First-principles data

- hexagonal Cu2 La1 Sn3 [P6/mmm, #191], in the unit cell of LaCu₂Ga₃: DFT-LDA lowest optical-branch frequency at the BZ center (negative for an imaginary mode) -77.15 cm-1
- monoclinic ordered Ga₀.₂₅Al₀.₇₅P₀.₇₅As₀.₂₅ [Pm, #6]: evGW0@r2SCAN calculated electronic band gap 2.42 eV
- Na2CO3 [P63/mcm]: DFT (PBEsol) calculated Eg^dir 4.675 eV
- orthorhombic ordered Ba₀.₅Ca₁.₅BeN₂ [Amm2, #38]: HSE06 hybrid DFT mean bond length at the Ca site for 5-fold coordination 2.606 Å
- rhombohedral As3 In7 N1 P3 [R3m, #160]: PET-OMat-S+D3(BJ) (machine-learned potential) (remark: without LO-TO splitting) top zone-centre optical mode 491 cm-1
- SiSSe [Cmmm], at 2 GPa: r2SCAN+D3(BJ) lowest optical-branch frequency at the BZ center (negative for an imaginary mode) 55.04 cm-1
- monoclinic Au4 Pd1 Sn1 [C2/m, #12], biaxial ε∥ = +2.25%, (010) plane: r2SCAN meta-GGA density of electronic states g(E) within roughly 0.2 eV on either side of the Fermi level 0.329 states/eV per atom, elastic strain energy 4.783 meV per atom, half-trace of the in-plane stress tensor (compression negative) 1.615 GPa
- Al2In2PAsSb2 [Cm]: r2SCAN meta-GGA Γ-point frequency of the computational cell's topmost phonon branch 351.5 cm-1, excess enthalpy over a mechanical mixture of Cm In₄PAsSb₂ and Cm Al₄PAsSb₂ 11.32 meV per atom
- monoclinic ordered CdSe₀.₇₅Te₀.₂₅ [Cm, #8]: optB88-vdW mean atomic volume 31.7 Å³ per atom
- Y2O2Te [I4/mmm], +0.8% uniaxial strain along [100]: HSE06 hybrid DFT calculated electronic band gap 1.60 eV
- scheelite-type BaMoO4 [I41/a], +1.6% uniaxial strain along [100]: HSE06 hybrid DFT calculated electronic band gap 5.57 eV [experiment: unstrained BaMoO4 (scheelite, I41/a): optical gap = 4.47 eV (powder, ball-milled 30 min at 850 rpm, crystallite size 27 nm, UV-Vis absorption)]
- tetragonal Bi1 La4 Sb3 Y4 [I4mm, #107]: PET-MAD-S 1.6 (machine-learned potential) heat of formation -0.97 eV/atom
- orthorhombic C1 Si2 Sn3 [Imm2, #44]: PET-OMAD-S (machine-learned potential) (remark: without LO-TO splitting) top zone-centre optical mode 847 cm-1
- rhombohedral F1 N1 Th1 [R-3m, #166], biaxial ε∥ = +1.5%, (0001) plane: HSE06 hybrid DFT (remark: without LO-TO splitting) top zone-centre optical mode 584 cm-1
- TiRh4 [I4/m]: r2SCAN meta-GGA mass density 10.92 g/cm^3, average nearest-neighbour interatomic distance 2.660 Å, lattice constant a 6.005 Å, c-axis length 3.877 Å, average distance from the Rh site to its 12 nearest neighbors 2.704 Å
- monoclinic K2 O5 S2 [P2₁/m, #11], biaxial ε∥ = -2.25%, (001) plane: DFT (PBEsol) lowest optical-branch frequency at the BZ center (negative for an imaginary mode) 48.63 cm-1
- tetragonal Al1 Cu1 Hg2 S4 [I-42m, #121]: HSE06 hybrid DFT mean atomic volume 22.1 Å³ per atom
- reidite (ZrSiO₄) [I4₁/a, #88], biaxial ε∥ = +1.6%, (001) plane: PET-OMAD-S+D3(BJ) (machine-learned potential) elastic strain energy 7.407 meV per atom, half-trace of the in-plane stress tensor (compression negative) 7.574 GPa
- monoclinic As1 Ba1 Br2 Sb1 Sr3 [Pm, #6]: PET-MAD-S 1.6 (machine-learned potential) mean atomic volume 36.5 Å³ per atom
- hexagonal Au1 Ba1 Sn1 [P-6m2, #187]: r2SCAN meta-GGA lattice constant a 4.827 Å, c-axis length 4.670 Å, mass density 7.984 g/cm^3, average nearest-neighbour interatomic distance 3.070 Å
- tetragonal Al1 In2 Mg1 [I-4m2, #119], biaxial ε∥ = -3%, (001) plane: r2SCAN meta-GGA lattice constant a 4.236 Å, c-axis length 9.680 Å, mass density 5.371 g/cm^3, average nearest-neighbour interatomic distance 2.995 Å, shortest Mg–neighbor distance in the first coordination shell 2.995 Å, longest Mg bond length in the first coordination shell 3.216 Å
- tetragonal ordered Cd₀.₅Zn₀.₅PbAs₂ [I-4, #82]: DFT (PBEsol) bulk modulus 52 GPa
- orthorhombic ordered LaSBr₀.₅I₀.₅ [Pmm2, #25]: rVV10 (remark: doubtful: it relaxed to a cell whose proportions differ from the given one's by over 8%; without LO-TO splitting) top zone-centre optical mode 259 cm-1
- orthorhombic Al1 Bi3 Ga2 [Pmm2, #25]: MGGAC calculated electronic band gap 0.00 eV
- tetragonal P2 Sc1 Zr1 [P4/mmm, #123]: BEEF-vdW direction-averaged ρλ 13.98 10⁻¹⁶ Ω m², (ρλ)_ab 14.53 10⁻¹⁶ Ω m², ρ × λ parallel to the c axis 12.98 10⁻¹⁶ Ω m², ν_VRH 0.238, speed of sound (longitudinal, polycrystalline) 6.971 km/s, isotropic aggregate VS 4.088 km/s
- tetragonal K2 Ni1 O2 S2 Sr2 [I4/mmm, #139]: DFT (PBEsol) bulk modulus 59 GPa
- orthorhombic O2 Si1 [Ibam, #72], uniaxial strain ∥ [100]: -1.2%: HSE06 hybrid DFT calculated electronic band gap 7.65 eV [experiment: unstrained O2 Si1 (amorphous, fused silica): band gap = 8.9 eV]
- orthorhombic ordered In₀.₅Ga₀.₅As₀.₅Sb₀.₅ [Pmm2, #25], uniaxial strain ∥ [100]: -1.5%: DFT (PBEsol) mean atomic volume 28.2 Å³ per atom
- Ni3Al [I4/mmm]: r2SCAN+rVV10 calculated electronic band gap 0.00 eV [experiment: Ni3Al (phase not stated): band gap = 0 eV (metallic, no gap)]
- tetragonal Au2 In1 [I4/mcm, #140]: DFT-LDA heat of formation -0.16 eV/atom
- TiAl2 [P63/mmc]: r2SCAN meta-GGA mean atomic volume 15.8 Å³ per atom [experiment: TiAl2 (Cmmm): volume = 16.09 Å³/atom (diffraction)]
- trigonal Ba2 Bi2 Sr1 [P-3m1, #164]: DD-RSH-CAM calculated Eg^dir 0.567 eV